| Formula | Space group | System | Method | Remark | Result | experiment |
|---|---|---|---|---|---|---|
| InScN2 | #166 | - | PET-OMat-S+D3(BJ) (machine-learned potential) | without LO-TO splitting | top optical phonon 617 cm⁻¹ | - |
| InTe | #225 | -2% biaxial strain parallel to (111) | vdW-DF-C09 | - | volume 29.5 Å³ per atom | unstrained InTe (Fm-3m): volume 29.22 Å³/atom (diffraction) |